How well do first-principles methods describe hexagonal ReB2 (P63/mmc)?

Lattice constant c: calculated: HSE06+D3 7.404 Å; revPBE 7.513 Å; vdW-DF3-opt2 7.489 Å; revPBE+D3 7.448 Å; PBE+D3 7.459 Å; r2SCAN0 7.426 Å; rev-vdW-DF2 7.493 Å; GGA-PBE 7.49 Å; r2SCAN meta-GGA 7.471 Å; PBE0 7.447 Å; GGA-PBEsol 7.453 Å; BEEF-vdW 7.505 Å; DFT-LDA 7.413 Å; HSE06 hybrid DFT 7.444 Å | expt.: 7.477 Å (neutron powder diffraction); 7.478 Å (diffraction); 7.476 Å (powder X-ray diffraction)
Melting point: calculated: r2SCAN meta-GGA 2552 K | expt.: 2673 K (thermal analysis)
Mean speed of sound: calculated: r2SCAN meta-GGA 5.28 km/s | expt.: 5.164 km/s (hexagonal ReB2 type, 295 K, resonant ultrasound spectroscopy)
C12: calculated: DFT-LDA 177 GPa; HSEsol 182 GPa; vdW-DF3-opt2 162 GPa; HSE06 hybrid DFT 174 GPa; B3LYP 154 GPa; vdW-DF2 122 GPa; r2SCAN meta-GGA 159 GPa; revPBE+D3 171 GPa; r2SCAN+D3 163 GPa; PBE0 184 GPa; PET-OMAD-S (machine-learned potential) 129.8 GPa; GGA-PBE 158 GPa; GGA-PBEsol 171 GPa; BEEF-vdW 155 GPa | expt.: 192 GPa (hexagonal ReB2 type, 295 K, resonant ultrasound spectroscopy)
Volume: calculated: GGA-PBEsol 8.991 Å³/atom; r2SCAN meta-GGA 9.076 Å³/atom; r2SCAN, at 300 K with vibrations 9.15 Å³/atom; PET-MAD-S 1.6 (machine-learned potential) 9.103 Å³/atom; BLYP 9.46 Å³/atom; r2SCAN+rVV10 9.04 Å³/atom; r2SCAN+D4 9.01 Å³/atom; DFT-LDA 8.806 Å³/atom; HSE06 hybrid DFT 8.97 Å³/atom; PET-MAD (a learned potential that was trained on r2SCAN), at its own relaxed structure and not DFT's 9.1 Å³/atom; PBE0 8.96 Å³/atom; PET-OMat-S (machine-learned potential) 9.167 Å³/atom; vdW-DF3-opt2 9.1 Å³/atom; GGA-PBE 9.163 Å³/atom | expt.: 9.08 Å³/atom (diffraction)
Density: calculated: r2SCAN meta-GGA 12.68 g/cm³; r2SCAN+rVV10 12.72 g/cm³; rev-vdW-DF2 12.62 g/cm³; GGA-PBE 12.55 g/cm³; GGA-PBEsol 12.79 g/cm³ | expt.: 12.7 g/cm³; 12.68 g/cm³ (hexagonal, theoretical density from lattice)
Young's modulus: calculated: PBE0 712 GPa; vdW-DF-cx 656 GPa; RPBE 630 GPa; BEEF-vdW 644 GPa; GGA-PBE 647 GPa; optB88-vdW 628 GPa; revPBE+D3 695 GPa; r2SCAN0 733 GPa; DFT-LDA 696 GPa; B3LYP 652 GPa; r2SCAN meta-GGA 686 GPa; HSE06+D3 753 GPa; HSE06 hybrid DFT 711 GPa; GGA-PBEsol 675 GPa | expt.: 712 GPa; 642 GPa (polycrystal, 300 K, resonant ultrasound spectroscopy); 661 GPa (hexagonal ReB2 type, 295 K, resonant ultrasound spectroscopy)
C66: calculated: GGA-PBEsol 246 GPa; vdW-DF2 231 GPa; r2SCAN meta-GGA 257 GPa; GGA-PBE 240 GPa; PBE0 258 GPa; r2SCAN+D4 261 GPa; B3LYP 250 GPa; optB86b-vdW 240 GPa; optB88-vdW 238 GPa; DFT-LDA 254 GPa; HSEsol 267 GPa; HSE06 hybrid DFT 263 GPa; PBE+D3 250 GPa; BEEF-vdW 241 GPa | expt.: 241 GPa (hexagonal ReB2 type, 295 K, resonant ultrasound spectroscopy)
C11: calculated: r2SCANh 694 GPa; GGA-PBE 638 GPa; HSE06 hybrid DFT 700 GPa; r2SCAN0 720 GPa; rVV10 629 GPa; DFT-LDA 686 GPa; optB88-vdW 628 GPa; r2SCAN meta-GGA 674 GPa; r2SCAN+rVV10 681 GPa; BLYP 591 GPa; PBE0 700 GPa; r2SCAN+D4 684 GPa; GGA-PBEsol 663 GPa; revPBE+D3 682 GPa | expt.: 674 GPa (hexagonal ReB2 type, 295 K, resonant ultrasound spectroscopy)
Lattice constant a: calculated: HSE06+D3 2.862 Å; r2SCAN+rVV10 2.898 Å; r2SCAN meta-GGA 2.905 Å; HSE06 hybrid DFT 2.889 Å; GGA-PBEsol 2.892 Å; BEEF-vdW 2.91 Å; revTPSS 2.883 Å; PBE+D3 2.888 Å; r2SCANh 2.894 Å; DFT-LDA 2.874 Å; PBE0 2.888 Å; rVV10 2.925 Å; GGA-PBE 2.911 Å; rev-vdW-DF2 2.904 Å | expt.: 2.901 Å (hexagonal ReB2 type, powder X-ray diffraction)